Calculated properties

- barium vanadium oxide BaVO3 (space group C2221, no. 20): r2SCAN+U average volume per atom 12.9 Å3/atom
- Sr4SbAsN (space group Cmcm, no. 63): r2SCAN+rVV10 average volume per atom 29.4 Å3/atom
- Cu3PS4 (space group P-43m): r²SCAN average volume per atom 17.2 Å3/atom; vs experiment: Cu3PS4 (Pmn21): volume 17.52 Å³/atom (diffraction)
- intermetallic YSc2Cu3 (space group P4/mmm, no. 123): r²SCAN average volume per atom 18.1 Å3/atom
- sodium promethium chromium oxide NaPmCr2O8 (space group I-4m2, no. 119): r²SCAN average volume per atom 13.8 Å3/atom
- calcium chromium oxide CaCr2O7 (space group P21, no. 4): r²SCAN average volume per atom 17.0 Å3/atom
- Ca6N3H2Br (space group P-3m1): r²SCAN average volume per atom 17.4 Å3/atom
- rubidium vanadium chloride RbV3Cl12 (space group P-3, no. 147): r2SCAN+U+rVV10 average volume per atom 31.2 Å3/atom
- intermetallic Mg3HfZr (space group P63mc, no. 186): r²SCAN average volume per atom 22.1 Å3/atom
- silver mercury fluoride AgHgF4 (space group I4/mcm, no. 140): r²SCAN average volume per atom 14.0 Å3/atom
- Y6C2Se2S (space group C2/m, no. 12): r²SCAN average volume per atom 22.1 Å3/atom
- Sc5ZrCo6 (space group Cmmm): r²SCAN average volume per atom 15.6 Å3/atom
- manganese indium oxide MnInO3 (space group P-1, no. 2): r2SCAN+U average volume per atom 11.6 Å3/atom
- francium indium chloride Fr2InCl4 (space group I4/mmm, no. 139): r2SCAN+rVV10 average volume per atom 35.7 Å3/atom
- intermetallic YPd2Zn (space group Pmmn, no. 59): r²SCAN average volume per atom 17.9 Å3/atom
- strontium ruthenium gold nitride Sr2RuAuN (space group P4/mmm, no. 123): r²SCAN average volume per atom 22.0 Å3/atom